Computed values

rock-salt SnSe (space group Fm-3m) | r2SCAN meta-GGA | isotropic shear modulus μ (Hill approximation): 32.44 GPa | Hill Young's modulus E_H: 81.19 GPa | C11: 139.1 GPa | C12: 12.01 GPa | C44: 19.95 GPa | isotropic Poisson ratio (VRH): 0.251 [lab value: SnSe (Pnma): Young's modulus 26.4 GPa (ultrasonic pulse echo), Poisson's ratio 0.37 (ultrasonic pulse echo); SnSe (α, Pnma): shear modulus 16 GPa]
Sc2AlN3 (space group Immm) | GGA-PBEsol | transverse sound velocity v_t of the polycrystalline aggregate: 6.111 km/s | Debye temperature from elastic constants: 924.6 K
BN (space group P-6m2), +3% biaxial strain in the (0001) plane, other dimensions held | rev-vdW-DF2 | calculated direct gap E_g,dir: 4.163 eV [lab value: BN (hexagonal (h-BN), P63/mmc): smallest direct gap 6.4 eV (film, 300 K, photocurrent spectroscopy)]
Cd3ZnS2Se2 (space group Pm), +1.5% uniaxial deformation along [010] | HSE06@PBE | calculated direct gap E_g,dir: 1.450 eV
spinel MnIn2O4 | PET-OMat-S (machine-learned potential) | cell volume per atom: 14 Å³/atom
Ag (space group Fm-3m) | r2SCAN meta-GGA | electronic DOS in a window of about ±0.2 eV centered on the Fermi energy: 0.257 states/eV per atom | mean magnitude of the group velocity on the Fermi surface: 14.73 10⁵ m/s | isotropic shear modulus μ (Hill approximation): 29.57 GPa | Hill Young's modulus E_H: 80.98 GPa | C11: 124.2 GPa | C12: 92.96 GPa [lab value: shear modulus 29 GPa (polycrystal, cast block, average over directions, torsion), Young's modulus 80 GPa (fcc, 293 K), C11 124 GPa (single crystal, 300 K), C12 93.7 GPa (single crystal, 300 K, adiabatic)]
Al2B2N3As (space group R3m), at 1 GPa | rev-vdW-DF2 | a-axis lattice constant: 2.765 Å | cell length c: 37.55 Å | volumetric mass density: 3.858 g cm⁻³ | mean nearest-neighbour distance: 1.750 Å
Ga2NAs (space group P-4m2) | PBE+D3 | calculated bandgap: 0.0 eV
AlAs (space group Pa-3) | SCAN | relative energy vs. the wurtzite polymorph: 166.7 meV per atom
Fe3CoNi8 (space group Pmmm), -2.25% biaxial strain in the (100) plane | GGA-PBEsol | a-axis lattice constant: 3.560 Å | b lattice parameter: 3.433 Å | cell length c: 10.17 Å | volumetric mass density: 9.301 g cm⁻³ | mean nearest-neighbour distance: 2.408 Å | distance from iron to the closest atom in its first coordination shell: 2.398 Å
Ni2GeSi (space group P21), under biaxial strain of -2% in the (001) plane | GGA-PBEsol | distance from silicon to the furthest atom in its first coordination sphere: 2.963 Å | relative change in the (001) interplanar spacing: 3.402 %
Li3Cl2Br (space group P-6m2) | HSE06 hybrid DFT | calculated direct gap E_g,dir: 5.735 eV
SnP5, isolated sheet | GGA-PBEsol | E_form: 0.5 eV atom⁻¹
RhCu (space group Pmma), uniaxial [010] strain of +2.4%, laterally clamped | GGA-PBE | magnetic moment per atom: 0.4 Bohr magnetons per atom
AgLiTa2O6 (space group Cmmm) | r2SCAN meta-GGA | cell volume per atom: 12 Å³/atom
SrLi4CTe (space group R3m) | PET-OMat-S (machine-learned potential) | frequency of the lowest Γ-point optical mode (negative values denote imaginary frequencies): 59.96 1/cm